| Compound | Symmetry | Case | Method | Remark | Result | experimental value |
|---|---|---|---|---|---|---|
| Cr4Mn2CAs | #164 | - | HSE06 | - | volume per atom 11 Å3/atom | - |
| SrMnSi | #129 | - | HSE06 | - | net magnetization 1.1 μB per atom | - |
| Y2Si2O7 (yttrium disilicate) | #227 | - | PBEsol | - | volume per atom 10 Å3/atom | Y2Si2O7 (C2/m): volume = 12.92 Å³/atom (280 K, diffraction) |
| BaZn2As2 | #164 | - | HSE06+BSE | - | median energy of optical transitions 3.045 eV | - |
| LuTaN2 | P63/mmc | - | PET-OMAD-S (machine-learned potential) | - | volume per atom 11 Å3/atom | - |
| ordered BaIn2.5Al1.5 | #115 | at a pressure of 1 GPa | r2SCAN | doubtful | density of electronic states g(E) within roughly 0.2 eV on either side of the Fermi level 0.254 states/eV per atom | - |
| Cs2CuAuCl2Br4 | #139 | - | HSE06 | - | formation energy per atom -1.1 eV atom⁻¹ | - |
| TiAg | #74 | - | HSE12s | doubtful: it includes the strain energy of another functional's geometry | E − E(R-3m ordering) -169.3 meV/atom | - |
| Zn2Si2Bi3Sb | #5 | - | r2SCAN | without LO-TO splitting | highest phonon wavenumber at q = 0 (without LO–TO splitting) 315 1/cm | - |
| RuPtNi4Si6 | Pmm2 | - | HISS+SOC | - | volume per atom 12 Å3/atom | - |
| PbZrO3 (lead zirconate) | #167 | under +3% shear between [1-100] and [0001] | r2SCAN | - | threshold energy for strong absorption (10 per micrometer) 3.863 eV; spectral reflectance at 589 nm 19.26 %; 589 nm refractive index 2.564; extinction coefficient at 589 nm 0.000; 193 nm refractive index 2.557; extinction coefficient at 193 nm 1.851 | unstrained PbZrO3 (Pbam): refractive index = 2.18 (at 589 nm, middle principal value) |
| La2Pd2Ag | #65 | (001)-plane biaxial strain: -2% | r2SCAN | - | lattice parameter along the a axis 4.123 Å; unit-cell parameter b 14.67 Å; unit-cell edge length c 3.974 Å; ρ_calc 8.268 g/cm^3; mean nearest-neighbor separation 2.846 Å; shortest La–X distance (X in the first shell) 2.986 Å | - |
| Rb2SrSn2S4 | #12 | ε_biax = +2% in the (001) plane, all other strains zero | GW (G0W0@HSE06) | - | calculated direct gap E_g,dir 2.102 eV | - |
| ordered ZrSi0.5Ge1.5 | #5 | - | PET-OMAD-S (machine-learned potential) | - | formation energy per atom -0.6 eV atom⁻¹ | - |
| ordered Rb0.8Cs0.2I | #71 | - | HSE06 | - | calculated direct gap E_g,dir 4.923 eV | - |
| C6H11NO5 | P1 | +1.5% uniaxial strain along [010], other dimensions held | HSE06+D3(BJ) | - | calculated direct gap E_g,dir 6.797 eV | - |
| NbMo3Se6Te2 | #156 | (0001)-plane biaxial strain: -0.8% | r2SCAN+D3(BJ) | - | strain-induced change in total energy 1.897 meV/atom; avg. in-plane stress (+ = tension) -1.630 GPa | - |
| SnClI | #62 | +1% uniaxial deformation along [010] | r2SCAN+rVV10 | - | strain-induced change in total energy 0.217 meV/atom; uniaxial stress (tension positive) 0.252 GPa | - |
| V5C4N | #166 | - | PET-OMat-S (machine-learned potential) | - | frequency of the lowest Γ-point optical mode (negative values denote imaginary frequencies) 103.5 1/cm | - |
| FeAl6Ge2 | #189 | - | AM05 | - | formation energy per atom -0.1 eV atom⁻¹ | - |
| Mn2GeSe4 | I-42m | -2.4% uniaxial strain along [001] | PBEsol | - | lattice parameter along the a axis 5.602 Å; unit-cell edge length c 10.73 Å; ρ_calc 4.916 g/cm^3; mean nearest-neighbor separation 2.407 Å; shortest Ge–X distance (X in the first shell) 2.392 Å; longest center-to-vertex distance in the Ge coordination polyhedron 2.392 Å | unstrained Mn2GeSe4 (orthorhombic): density = 5.062 g/cm³ (X-ray density from lattice parameters) |
| MnPdNiGa | I-4m2 | -1% biaxial strain in the (001) plane | PBEsol | - | orbital contribution to the magnetic moment of the most magnetic element 0.025 μ_B; strain-induced change in total energy 1.610 meV/atom; avg. in-plane stress (+ = tension) -2.095 GPa | - |
| Mg3Hg4Se2Te5 | #160 | -0.8% uniaxial deformation along [0001] | r2SCAN | - | strain-induced change in total energy 0.347 meV/atom; uniaxial stress (tension positive) -0.418 GPa | - |
| HfSn2PtS8 | C2/m | - | PET-OMAD-S (machine-learned potential) | - | frequency of the lowest Γ-point optical mode (negative values denote imaginary frequencies) -43.13 1/cm | - |